First-principles data

CdAl2S4 [I41/amd], silicon atom occupying an aluminum lattice site, 1 in 8; DFT-PBEsol; lattice parameter along the a axis: 7.254 Å; c-axis length: 10.24 Å; ⟨d_NN⟩ (dopant site, 6-fold coordination): 2.431 Å; volume change per atom: -0.028 %
HfTiGeSi3 [C2]; DFT (r2SCAN); lattice parameter along the a axis: 4.960 Å; unit cell dimension b: 8.526 Å; c-axis length: 5.041 Å; ρ: 6.857 g cm⁻³; average nearest-neighbor distance: 2.603 Å; mean bond length at the Hf site for 10-fold coordination: 2.768 Å
CdSe, (110)-oriented slab, about 8 Å thick; DFT-PBEsol; lattice parameter along the a axis: 3.979 Å; unit cell dimension b: 5.627 Å; average nearest-neighbor distance: 2.652 Å; geometric thickness (center to center of the outermost atoms): 6.199 Å
AlCu [P-6m2], cobalt atom occupying a copper lattice site, 1 in 18; DFT (r2SCAN); lattice parameter along the a axis: 2.753 Å; c-axis length: 4.007 Å; ⟨d_NN⟩ (dopant site, 12-fold coordination): 2.635 Å; volume change per atom: -0.779 %
Sc3In2N5 [Immm]; DFT-PBE; lattice parameter along the a axis: 3.257 Å; unit cell dimension b: 4.594 Å; c-axis length: 16.15 Å; ρ: 5.970 g cm⁻³; average nearest-neighbor distance: 2.266 Å; mean bond length at the Sc site for 6-fold coordination: 2.274 Å
SnGe2 [P-3m1]; DFT-PBEsol; lattice parameter along the a axis: 4.223 Å; c-axis length: 10.36 Å
Ga2PAs [P3m1]; DFT (r2SCAN); lattice parameter along the a axis: 3.930 Å; c-axis length: 19.26 Å
L12 Pt3In, silver atom occupying an indium lattice site, 1 in 8; DFT-PBEsol; lattice parameter along the a axis: 3.982 Å; ⟨d_NN⟩ (dopant site, 12-fold coordination): 2.813 Å; volume change per atom: -0.429 %
2H-SiC; DFT (r2SCAN); lattice parameter along the a axis: 3.074 Å; c-axis length: 5.047 Å; ρ: 3.223 g cm⁻³; average nearest-neighbor distance: 1.882 Å; shortest distance between non-H atoms: 1.882 Å; vs experiment: a = 3.08 Å (2H, approximate value), density = 3.2 g/cm³ (2H wurtzite, single crystal, X-ray density, X-ray diffraction)
LaIrSi3 [I4mm]; DFT-PBE; lattice parameter along the a axis: 4.298 Å; c-axis length: 9.895 Å; ρ: 7.545 g cm⁻³; average nearest-neighbor distance: 2.550 Å; shortest interatomic distance: 2.393 Å; vs experiment: a = 4.278, c = 9.831 Å (BaNiSn3 type, powder x-ray diffraction)
ZrPtGe [F-43m], tantalum atom occupying a zirconium lattice site, 1 in 8; DFT-PBEsol; lattice parameter along the a axis: 6.119 Å; ⟨d_NN⟩ (dopant site, 4-fold coordination): 2.573 Å; volume change per atom: -0.678 %
delta-WN; DFT (r2SCAN); lattice parameter along the a axis: 2.861 Å; c-axis length: 2.893 Å; vs experiment: a = 2.893, c = 2.826 Å (simple hexagonal, 298 K)
rutile-type NiF2, under -0.8% of biaxial strain in the (001) plane; DFT-PBEsol; lattice parameter along the a axis: 4.597 Å; c-axis length: 3.062 Å; vs experiment: unstrained NiF2 (rutile, P42/mnm): a = 4.65, c = 3.08 Å
H2MnO2, 2D form; DFT-PBEsol; lattice parameter along the a axis: 3.292 Å; geometric thickness (center to center of the outermost atoms): 4.042 Å; mean bond length at the Mn site for 6-fold coordination: 2.172 Å
InGaO3 [R-3], lead atom occupying a gallium lattice site, 25% Pb; DFT-PBEsol; lattice parameter along the a axis: 5.378 Å; c-axis length: 14.25 Å; ⟨d_NN⟩ (dopant site, 6-fold coordination): 2.288 Å; volume change per atom: 6.239 %
Ni2Cu5 [C2/m]; DFT-PBE; lattice parameter along the a axis: 8.008 Å; unit cell dimension b: 3.609 Å; c-axis length: 5.704 Å; ρ: 8.859 g cm⁻³; average nearest-neighbor distance: 2.519 Å; lattice parameter β (conventional cell): 98.33 °
B1 TiC, zirconium atom occupying a titanium lattice site, 1 in 16; DFT-PBE; lattice parameter along the a axis: 4.363 Å; ⟨d_NN⟩ (dopant site, 6-fold coordination): 2.239 Å; volume change per atom: 1.897 %
SrPd2Ge2 [I4/mmm]; DFT (r2SCAN); lattice parameter along the a axis: 4.397 Å; c-axis length: 10.32 Å; ρ: 7.422 g cm⁻³; average nearest-neighbor distance: 2.696 Å; shortest interatomic distance: 2.524 Å; vs experiment: a = 4.409, c = 10.127 Å (X-ray diffraction)
Ba2SnTiO6 [P4mm]; DFT-PBE; lattice parameter along the a axis: 5.782 Å; c-axis length: 4.215 Å
CuAu-I ordered InGaAs2, germanium atom occupying a gallium lattice site, under +1.5% of biaxial strain in the (001) plane, 12.5% Ge; DFT-PBE; lattice parameter along the a axis: 4.277 Å; c-axis length: 5.936 Å; ⟨d_NN⟩ (dopant site, 4-fold coordination): 2.571 Å; volume change per atom: 0.535 %
SrHfO3 [Pnma]; DFT (r2SCAN); lattice parameter along the a axis: 5.798 Å; unit cell dimension b: 8.165 Å; c-axis length: 5.769 Å; vs experiment: a = 4.069 Å (perovskite, on the paper's own axes)
AlGa3N4 [P-43m], magnesium atom occupying an aluminum lattice site, 1 in 4; DFT (r2SCAN); lattice parameter along the a axis: 4.491 Å; ⟨d_NN⟩ (dopant site, 4-fold coordination): 2.038 Å; volume change per atom: 1.335 %
GeSc2Te4, indium atom occupying a germanium lattice site in a sheet, 1 in 4; DFT-PBEsol; lattice parameter along the a axis: 4.113 Å; geometric thickness (center to center of the outermost atoms): 10.39 Å; ⟨d_NN⟩ (dopant site, 6-fold coordination): 3.035 Å; ΔA_atom/A_atom: 0.210 %
WMoSSe3 [P3m1], bromine atom occupying a sulfur lattice site, 1 in 4; rev-vdW-DF2; lattice parameter along the a axis: 3.271 Å; c-axis length: 12.95 Å; ⟨d_NN⟩ (dopant site, 3-fold coordination): 2.645 Å; volume change per atom: 0.751 %